Calculated properties

BiRhTe in P2₁3, no. 198 by r2SCAN meta-GGA → calculated bandgap 0.2 eV
AsHMgO₄ in P2₁/c, no. 14 by r2SCAN+D3 → volume per atom 8 Å^3/atom
Ca2AlSbO6 in P21/c by r2SCAN meta-GGA → calculated density 4.90 g/cm³, E_compound − E_competing phases -12 meV/atom, cohesive energy 5.53 eV atom⁻¹
Cs2CoI4 in Pnma by r2SCAN meta-GGA → calculated density 4.19 g/cm³, E_compound − E_competing phases -17 meV/atom, cohesive energy 2.78 eV atom⁻¹
bismuth ferrite in P31c, no. 159 by r2SCAN+U → K0 84 GPa; vs experimental value: BiFeO3 (R3c): bulk modulus = 100 GPa (powder, synchrotron XRD in a diamond anvil cell at room temperature)
barium hexathiohypodiphosphate in P2₁/c, no. 14 by r2SCAN+rVV10 → calculated density 3.44 g/cm³, E_compound − E_competing phases -65 meV/atom, cohesive energy 4.40 eV atom⁻¹
BeCN₂ in Pna2₁, no. 33 by r2SCAN+rVV10 → magnetic moment per atom 0.0 μB per atom
AlS₆Si₂Tl in P1, no. 1 by r2SCAN+rVV10 → shear modulus G 21 GPa, elastic modulus (E) 51 GPa
MgMn2Cr2Se6 in R-3 by r2SCAN meta-GGA → site magnetic moment (max.) 4.34 μB, magnetization 0.83 T, E(lowest non-FM order) − E(FM) 10 meV per magnetic atom
FeLuO₄Zn in R3m, no. 160 by r2SCAN+U → site magnetic moment (max.) 3.86 μB, magnetization 0.00 T, E(lowest non-FM order) − E(FM) -178 meV per magnetic atom
TlAl4As5 in I-4 by HSE06 hybrid DFT → calculated bandgap 2.0 eV
UAlSi in P63/mmc by r2SCAN meta-GGA → formation energy per atom -0.4 eV atom⁻¹